famatinite Ga$_3$AlAs$_4$, uniaxial strain ∥ [100]: +1%
functional: GFN1-xTB (tight binding)
remark: without LO-TO splitting
top optical phonon: 320 cm⁻¹

Li$_2$TaOsS$_6$ [R3]
functional: MACE-MPA-0 (machine-learned potential)
remark: without LO-TO splitting
top optical phonon: 427 cm⁻¹

MgPbSSe [R3m], -2.4% biaxial strain in the (11-20) plane
functional: PBE
remark: without LO-TO splitting
top optical phonon: 246 cm⁻¹

Hf2SnGeO8 [Cmmm], +1% biaxial strain in the (001) plane, other dimensions held
functional: PBEsol
remark: without LO-TO splitting
top optical phonon: 756 cm⁻¹

GaBP$_2$ [P3m1], ε$_{biax}$ = +1.6% in the (0001) plane
functional: PBEsol
remark: without LO-TO splitting
top optical phonon: 702 cm⁻¹

Pd$_2$Au$_7$Sn$_3$ [P3m1]
functional: PET-OMat-S (machine-learned potential)
remark: without LO-TO splitting
top optical phonon: 141 cm⁻¹

PdBi [P6$_3$/mmc]
functional: PBE
remark: without LO-TO splitting
top optical phonon: 169 cm⁻¹

In$_2$ScLaO$_6$ [P$\bar{6}$m2]
functional: PBEsol
remark: without LO-TO splitting
top optical phonon: 598 cm⁻¹

Ca$_2$GaSbO$_6$ [P4/mmm]
functional: MACE-MPA-0 (machine-learned potential)
remark: without LO-TO splitting
top optical phonon: 795 cm⁻¹

Nb$_3$Ag [Pm$\bar{3}$m]
functional: PET-OMat-S (machine-learned potential)
remark: without LO-TO splitting
top optical phonon: 220 cm⁻¹

WCoGe$_2$Si$_2$ [P4/mmm]
functional: MACE-MPA-0 (machine-learned potential)
remark: without LO-TO splitting
top optical phonon: 302 cm⁻¹

zinc blende mercury selenide, ε$_{biax}$ = -2.4% in the (111) plane
functional: Stillinger-Weber (force field)
remark: without LO-TO splitting
top optical phonon: 223 cm⁻¹
experimental value: unstrained HgSe (F-43m): highest zone-centre phonon 133 cm⁻¹ (90 K, Raman scattering)

silica (SiO$_2$) [I4/mcm]
functional: rev-vdW-DF2
remark: without LO-TO splitting
top optical phonon: 1008 cm⁻¹
experimental value: SiO2 (P42/mnm): highest zone-centre phonon 966.2 cm⁻¹ (Raman)

Li$_4$SrSe$_2$I$_2$ [P4/mmm]
functional: PET-OMat-S (machine-learned potential)
remark: without LO-TO splitting
top optical phonon: 384 cm⁻¹

w-boron nitride [P6$_3$mc], ε$_{biax}$ = +3% in the (0001) plane
functional: LDA
remark: without LO-TO splitting
top optical phonon: 1099 cm⁻¹
experimental value: unstrained BN (hexagonal, AA' stacking, P63/mmc): highest zone-centre phonon 1367 cm⁻¹ (infrared spectroscopy)

CdZnSe2 [Pmc21], on the lattice of CdZnS2
functional: PBE
remark: without LO-TO splitting
top optical phonon: 264 cm⁻¹

In$_4$GaAlSb$_6$ [P3m1]
functional: PET-OMAD-S (machine-learned potential)
remark: without LO-TO splitting
top optical phonon: 299 cm⁻¹

alpha-cesium lead bromide, uniaxial strain ∥ [110]: -1%
functional: CHGNet 0.3.0 (machine-learned potential)
remark: without LO-TO splitting
top optical phonon: 98 cm⁻¹

HfTaCSi [R3m]
functional: PET-OMat-S (machine-learned potential)
remark: without LO-TO splitting
top optical phonon: 627 cm⁻¹

SiC [R-3m], -1.6% uniaxial strain along [11-20]
functional: PBE
remark: without LO-TO splitting
top optical phonon: 886 cm⁻¹
experimental value: unstrained SiC (3-layer polytype, F-43m): highest zone-centre phonon 795 cm⁻¹ (Raman)

BiSbI6, sheet, -0.8% biaxial strain in its plane
functional: SevenNet-l3i5+D3(BJ) (machine-learned potential)
remark: without LO-TO splitting
top optical phonon: 146 cm⁻¹

LuSi$_2$NbO$_8$ [I$\bar{4}$m2]
functional: PBE
remark: without LO-TO splitting
top optical phonon: 1022 cm⁻¹

Cu3Au-type Pt$_3$In
functional: PBEsol
remark: without LO-TO splitting
top optical phonon: 187 cm⁻¹

SrCd2As2 [P-3m1], on the lattice of SrCd2Sb2
functional: PBE
remark: without LO-TO splitting
top optical phonon: 122 cm⁻¹